[DFT-PBE] PdAs2 (palladium diarsenide) in C2/c (remark: doubtful: it includes the strain energy of another functional's geometry): formation energy from the elements = -0.26 eV/atom
[DFT-PBE] hexagonal perovskite rubidium nickel chloride: highest spin moment of any atom = 1.479 μB; vs measured: ordered moment 1.2 μB (for Ni, neutron diffraction)
[DFT-PBEsol] CrGe2SeS2 in Immm: formation energy from the elements = -0.25 eV/atom
[DFT-PBE] SnSb2Te4 in R-3m, atomically thin sheet, layer number N = 1: electron affinity = 4.26 eV
[DFT-r2SCAN] MoReS2Te2 in Imm2, indium replacing rhenium (InRe), on 1 of 4 sublattice sites: ΔE_sub = 1.14 eV
[PET-OMat-S (machine-learned potential)] CoPt3Ni2 in P4/mmm, (110) slab, 3.8 Å thick layer: surface energy = 2.10 J m⁻²
[DFT-PBEsol] KNi2Se2 in I4/mmm, (101) slab, 11.1 Å thick layer: average DOS within approximately ±0.2 eV of the Fermi level = 1.069 states/eV per atom
[DFT-PBEsol] Cd3SSeTe in P3m1, (11-20) slab, 4.3 Å thick layer: calculated VBM–CBM gap = 1.99 eV
[MS2] ordered Ge0.25Si0.75 in R3m, (11-20) slab, 7.8-Å-thick slab passivated with hydrogen: valence band maximum below the vacuum level = 5.01 eV
[DFT (LDA)] α-cristobalite SiO2 in P41212: calculated VBM–CBM gap = 6.96 eV; vs measured: SiO2 (amorphous, fused silica): band gap 9.0 eV (298 K)
[DFT-PBE] ordered GaP0.2As0.8 in R3m, mercury replacing gallium (HgGa) (site 3 of 5), on 1 of 15 sublattice sites: lattice constant a = 4.039 Å, c = 49.72 Å, doped-site bond distance d_avg, averaged over the 4 nearest neighbours = 2.592 Å, relative change in volume per atom = 1.319 %
[DFT-PBE] beta-silicon nitride in P6_3/m, oxygen replacing nitrogen (ON) (site 2 of 2), on 1 of 16 sublattice sites (remark: doubtful): net μ_spin per cell = 0.106 μB, highest spin moment of any atom = 0.009 μB
[DFT-PBEsol] t-zirconia, (100) slab, 7.2 Å thick layer: calculated VBM–CBM gap = 3.41 eV; vs measured: bulk ZrO2 (tetragonal, P42/nmc): band gap 5.8 eV
[DFT-PBEsol] SrHfRu4Si4 in C2/m, (010) slab, 6.2 Å thick layer: surface energy = 2.20 J m⁻²
[DFT (LDA)] TiS2 (titanium disulfide) in P-3m1: V/N = 17.4 Å^3/atom; vs measured: volume 18.96 Å³/atom (diffraction)
[DFT-PBEsol] ZrTiGe2Si2 in C2: average DOS within approximately ±0.4 eV of the Fermi level = 0.346 states/eV per atom
[EAM (force field)] L12 Ag3Au: K0 = 113 GPa
[DFT (LDA)] β-gallium(II) sulfide, atomically thin sheet, 3L: electron effective mass = 0.48 m_0
[DFT-PBE] TaIn in Pm-3m: average DOS within approximately ±0.4 eV of the Fermi level = 1.027 states/eV per atom, directionally averaged bare plasma frequency = 6.020 eV, orientationally averaged ρλ figure of merit = 7.333 10⁻¹⁶ Ω m², ΔH_mix from the Im-3m end members Ta and In = 533.0 meV atom⁻¹
[DFT-PBEsol] Li3GaAl2O6 in C2/m, neutral O vacancy (next to 1 Al, 2 Ga and 3 Li), 36-atom cell: calculated width of the largest electronic gap close to EF = 3.216 eV, calculated HOMO-LUMO gap = 3.216 eV
[PET-OMat-S (machine-learned potential)] TaNb2B2 in P4/mbm: Debye temperature (elastic) = 574.0 K
[DFT-r2SCAN] ordered CdSe0.2Te0.8 in Cm: lattice constant a = 7.928 Å, unit cell dimension b = 4.585 Å, c = 18.86 Å, mass per unit volume = 5.634 g/cm³, average nearest-neighbor distance ⟨dNN⟩ = 2.782 Å, mean separation ⟨d⟩ between selenium and its 4 closest neighbors = 2.722 Å
[DFT-PBE] perovskite KZnF3 in Pm-3m, neutral K vacancy, 35-atom cell (remark: doubtful): net μ_spin per cell = 0.331 μB, highest spin moment of any atom = 0.018 μB
[DFT-PBEsol] ordered Hg0.5Zn0.5S0.5Se0.5 in P3m1, (11-20) slab, 6.1 Å thick layer: calculated min. direct gap = 1.616 eV
[DFT (LDA)] Bi2Se3 (bismuth selenide) in C2/m: V/N = 27.3 Å^3/atom; vs measured: Bi2Se3 (R-3m): volume 28.38 Å³/atom (diffraction)
[DFT (LDA)] TlGaPAs in P3m1, (11-20) surface, 4.1 Å film: electron affinity = 3.89 eV
[DFT-PBE] In2GaP2As in P3m1, germanium replacing arsenic (GeAs), on 1 of 4 sublattice sites: lattice constant a = 4.159 Å, c = 10.25 Å, doped-site bond distance d_avg, averaged over the 4 nearest neighbours = 2.543 Å, relative change in volume per atom = 0.169 %
[optB86b-vdW] ordered Cd0.8Zn0.2S0.6Se0.4 in Imm2, (100) slab, 4.1 Å thick layer (remark: doubtful: it includes the strain energy of another functional's geometry): surface energy = 0.42 J m⁻²
[DFT (LDA)] BaCO3 (barium carbonate) in Pnma, (001) slab, 4.4 Å thick layer: electron affinity = 1.15 eV
[DFT-r2SCAN] ordered Hf0.25Zr0.25Ti0.5Si2 in Cm: mean separation ⟨d⟩ between hafnium and its 10 closest neighbors = 2.790 Å, mean separation ⟨d⟩ between zirconium and its 10 closest neighbors = 2.793 Å
[PBE+D4] BiSbSe2I2 in P2_1/m, atomically thin sheet, 2L: electron affinity = 4.29 eV
[DFT-PBEsol] NbTiO4 in Cmmm, (100) slab, 6.6 Å thick layer: vacuum work function = 4.72 eV